First-principles data

Within DFT-HSE06, CsClF6 (space group R-3, #148) is found to have a calculated band-gap energy of 4.76 eV.

CdNa2STe (space group P3m1, #156) was studied in DFT (LDA), where its calculated band-gap energy equals 1.16 eV.

In3Hg2Li3Te8 (space group P-4, #81) was studied in AM05, where its calculated band-gap energy equals 0.95 eV.

Al3GaP2As2 (space group Amm2, #38) (at 2 GPa) was studied in revM06, where its calculated band-gap energy equals 3.21 eV.

Within r2SCAN+D3(BJ)-ATM, KYNa2I5Br (space group P1, #1) (on the lattice of Na2YAgI5Br) is found to have a calculated band-gap energy of 3.75 eV.

CaNaRb2F6 (space group Fm-3m, #225) (at 6 GPa) was studied in HISS (remark: doubtful: a missing or small moment may come from starting with too little spin, or none), where its calculated band-gap energy equals 0.00 eV.

Within evGW0@r2SCAN, Ga2AgCuS2Se2 (space group P1, #1) (on the lattice of CuAgIn2S2Se2) is found to have a calculated band-gap energy of 0.70 eV.

2H-WSe2 was studied in GFN1-xTB (tight binding), where its calculated band-gap energy equals 1.35 eV. In experiments on it, the band gap is 1.3 eV (2H, time-resolved ARPES).